Calculated properties

Compound, Space group, Functional, Remark, Calculated band gap [eV], measured
WMo2, #69, DFT (r2SCAN), -, 0.0, -
In2S3, #167, hybrid DFT (HSE06), -, 1.5, "In2S3 (beta, tetragonal, I41/amd): band gap 2.0 eV (single crystal, optical absorption)"
monoclinic BiCrO3, -, hybrid DFT (HSE06), -, 2.9, band gap 2.7 eV (approximate value)
BaCdSe2, #62, HSEsol, -, 2.1, -
ScFe3Si2, #59, DFT (r2SCAN), -, 0.0, -
Cs2RbTe3, #12, HSEsol, -, 0.0, -
NaPrO2, #141, hybrid DFT (HSE06), 4f levels left out, 4.8, -
YGaO3, #148, DD-RSH-CAM with spin-orbit coupling, -, 7.0, -
La3Pt4In7, C2/m, DFT (r2SCAN), -, 0.0, -
Mg2CoV2O8, Cmce, r²SCAN+U, -, 2.8, -
Sc7P3, #186, r²SCAN+rVV10, -, 0.0, -
TbTiO3F, C2/m, HSEsol, 4f levels left out, 5.3, -
chalcopyrite-type CuPN2, -, DD-r²SCANH with spin-orbit coupling, -, 3.5, -
BaLu2O4, Pnma, hybrid DFT (HSE06), -, 4.7, -
MgCdZn2Te4, #82, hybrid DFT (HSE06), -, 2.2, -
Fe5Ge2B, #140, DFT (r2SCAN), -, 0.0, -